Benchmark for Ag2WO4 (Fd-3m)

Band gap: calculated: LDA+U 1.42 eV; PBEsol 1.48 eV; r2SCAN 2.02 eV; HSE06@PBE 3.23 eV | experiment: 3.21 eV (powder, diffuse reflectance)
Lattice constant a: calculated: PBEsol 9.268 Å | experiment: 9.35 Å (powder); 9.335 Å (powder X-ray diffraction)
Highest zone-center phonon (calculated without LO-TO splitting): calculated: SevenNet-l3i5 (machine-learned potential) 835.8 cm⁻¹; PBEsol 878.7 cm⁻¹ | experiment: 912 cm⁻¹ (powder, micro-Raman)